DFT results

At the DFT-PBEsol level, Cr2Y2CSi2 in #12 shows a calculated band gap Eg of 0.00 eV.
At the DFT (LDA) level, ScSiTe3 in #162 shows an incompressibility of 29 GPa.
At the HSE12s level, Mg4SiGeO8 in F-43m (-0.75% biaxial strain in the (001) plane) shows a calculated band gap Eg of 6.49 eV.
At the TASK level, LiRu2Mn in #166 (at 3 GPa) shows a net spin moment of 0.00 μB/atom.
According to MS-B86bl, Pb2Sr3Ba3SbGe3 in #5 has a DOS within ~0.4 eV of EF of 0.517 states/eV per atom.
According to r²SCAN+D3(BJ), H4CuO2Cl2 in #53 (at 7.5 GPa) (remark: doubtful) has a hole effective mass (harmonic mean over directions) of 2.734 mₑ.
According to DFT-r2SCAN, Pb3SnS4 in Pmn21 has an atomic volume of 26.7 A^3/atom.
At the SCAN+rVV10 level, PtZr8 in #139 (remark: doubtful: it includes the strain energy of another functional's geometry) shows a formation energy from the elements of -0.23 eV per atom.
According to DFT-r2SCAN, GaIn2As3 in #71 has an a-axis length of 3.925 angstrom, a b-axis length of 5.595 angstrom, a lattice parameter c of 11.84 angstrom, a volumetric mass density of 6.694 g/cc and a mean nearest-neighbour (NN) spacing of 2.746 angstrom.
As measured, unstrained AgAlS2 (P3m1) has a volume of 18.14 Å³/atom (diffraction). According to DFT-r2SCAN, AgAlS2 in P3m1 (-1% uniaxial strain along [11-20]) has an atomic volume of 18.2 A^3/atom.
According to DFT (LDA), C3H12AlN in R3m (remark: doubtful) has a hole effective mass (harmonic mean over directions) of 2.902 mₑ.
According to HSE06+D3, silicon(IV) fluoride in #15 has a calculated band gap Eg of 10.26 eV.
According to TASK, Te2O2SeS in Pm has an energy at which optical absorption first reaches 10 per micrometre of 3.213 eV, an optical reflectivity at a wavelength of 589 nm of 24.04 %, an index of refraction n for 589 nm light of 2.924, an extinction coefficient k at 589 nm of 0.000, an index of refraction n for 193 nm light of 1.418 and an extinction coefficient k at 193 nm of 1.884.
According to PET-OMat-S (machine-learned potential), Au2Sn3Pb in P42/mcm has an atomic volume of 27.0 A^3/atom.
At the r²SCAN+D3(BJ) level, SbP3Se6 in #11 shows a hole effective mass (harmonic mean over directions) of 0.521 mₑ.
According to DFT (LDA), Mg2Sr2SiGe in #11 has a DOS within ~0.4 eV of EF of 0.182 states/eV per atom.